With DFT (r2SCAN), we obtain for Ag2Ba2CoO2Se2 (I4/mmm) a volume per atom of 20.1 Å^3/atom. Experimentally, it has a volume of 19.85 Å³/atom (298 K, diffraction). Calculations on YMnPd₂ (Fm3̄m) with DFT (r2SCAN) yield a volume per atom of 18.4 Å^3/atom. Calculations on Pu2Mo3Si4 (P21/c) with DFT (r2SCAN) yield a volume per atom of 16.9 Å^3/atom. Calculations on LiAlSiS₄ (I4̄) with HSEsol yield a volume per atom of 20.8 Å^3/atom. Calculations on AlSeBr (Pnnm) with HSE06+D3 yield a volume per atom of 27.4 Å^3/atom. Calculations on NaBiO₂ (Pm) with r2SCAN+rVV10 yield a volume per atom of 15.0 Å^3/atom. In the lab, NaBiO2 (C2/c) shows a volume of 15.60 Å³/atom (diffraction). Calculations on Co3SbO6 (R3) with r2SCAN+U yield a volume per atom of 10.4 Å^3/atom. With r2SCANh, we obtain for WSb₂O₆ (P1̄) a volume per atom of 14.2 Å^3/atom. Experiment gives it a volume of 14.04 Å³/atom (295 K, diffraction). Calculations on KCo₂F₆ (Cm) with r2SCAN+U yield a volume per atom of 13.9 Å^3/atom. Calculations on HfNi2Be2 (I4/mmm) with DFT (r2SCAN) yield a volume per atom of 11.8 Å^3/atom. With HSEsol, we obtain for K₂LiAlP₂ (P4̄m2) a volume per atom of 21.7 Å^3/atom. Calculations on Mn3(BO3)2 (Pnnm) with hybrid DFT (HSE06) yield a volume per atom of 10.4 Å^3/atom. As measured, Mn3(BO3)2 (Pnnm) has a volume of 10.44 Å³/atom (diffraction). With r2SCAN+rVV10, we obtain for Te₃Cl₂ (P2₁/c) a volume per atom of 32.7 Å^3/atom. Experiment gives it a volume of 30.26 Å³/atom (diffraction). Calculations on MnTi₄N₅ (P4/nmm) with DFT (r2SCAN) yield a volume per atom of 9.5 Å^3/atom. With DFT (r2SCAN), we obtain for GdYZr₃N₅ (R3m) a volume per atom of 13.1 Å^3/atom. Calculations on Ru₃Ge₃As₄ (Im3̄m) with DFT (r2SCAN) yield a volume per atom of 16.4 Å^3/atom.